L12 Fe3Ni, (111) surface, 4.1 Å film
functional: DFT (PBEsol)
net magnetic moment: 2.24 μB per atom

YTiSi (P4/nmm), (100) surface, 10.1 Å film
functional: DFT (PBE)
remark: doubtful
net magnetic moment: 0.15 μB per atom

ordered NiPSe2.5S0.5, freestanding sheet
functional: DFT (PBE)
remark: not the ground state
net magnetic moment: 0.36 μB per atom

MnNiAlSi (F-43m), (110) surface, 4.0 Å film
functional: r2SCAN meta-GGA
net magnetic moment: 0.85 μB per atom

Ni3Pd (Pmmm)
functional: DFT (PBEsol)
net magnetic moment: 0.57 μB per atom
experiment: Ni0.75Pd0.25 (alloy, Fm-3m): saturation moment per atom 0.59 μB

Fe, (001) film, about 10 Å thick, with Co for the outermost Fe
functional: DFT (PBE)
net magnetic moment: 2.26 μB per atom

IrRu2, (0001)-oriented film, about 13 Å thick ({111} on the underlying cubic axes), with Fe for the outermost Ru
functional: DFT (PBEsol)
net magnetic moment: 0.92 μB per atom

quaternary Heusler AlCoFeV (F-43m), (110) surface, 8.0 Å film
functional: r2SCAN meta-GGA
remark: doubtful
net magnetic moment: 0.28 μB per atom